Computed values

[DFT-HSE06] Cu2HgSiTe4 (P-42m, #111): computed E_gap = 0.1 eV
[DD-r²SCANH with spin-orbit coupling] lithium zinc antimonide (F-43m, #216): computed E_gap = 0.9 eV
[DFT-HSE06] Ca2YAgSe4 (calcium yttrium silver selenide) (Cmmm, #65): computed E_gap = 2.6 eV
[DFT-r2SCAN] Sn(TeO3)2 (Pc): computed E_gap = 4.0 eV
[optB86b-vdW] LuThO3Cl (P4/nmm, #129): computed E_gap = 2.7 eV
[DFT-HSE06] indium(III) telluride (Cc, #9): computed E_gap = 1.3 eV; vs measured: In2Te3 (sphalerite, high-temperature, F-43m): band gap = 1.0 eV (298 K, approximate)
[DFT-HSE06] ordered Sn0.5Ge0.5O2 (I-4, #82): computed E_gap = 4.7 eV
[DFT-HSE06] thorium oxysulfide (R-3m, #166): computed E_gap = 3.9 eV; vs measured: ThOS (P4/nmm): band gap = 2.22 eV (single crystal, single-crystal optical absorption)
[r²SCAN+rVV10] Li4ThGe2 (R-3m): computed E_gap = 0.0 eV
[HSE06 with spin-orbit coupling] CdSn4Te5 (cadmium tin telluride) (P3m1, #156): computed E_gap = 0.4 eV
[DFT-PBE] Li-La-Bi compound Li4LaBi3 (P4/mmm, #123): computed E_gap = 0.0 eV
[GW (G₀W₀@r²SCAN)] lutetium chloride (Cmcm, #63), start: r²SCAN: computed E_gap = 6.2 eV
[DFT-HSE06] Na2NiO2 (sodium nickel oxide) (Immm, #71): computed E_gap = 3.3 eV
[DFT-HSE06] CsNH2 (P21/m): computed E_gap = 3.4 eV
[DFT-HSE06] CsAuF2 (P4/mmm): computed E_gap = 3.9 eV
[DFT-PBEsol] Li-Zr-Rh-In compound LiZr2RhIn2 (P4/mmm, #123): computed E_gap = 0.0 eV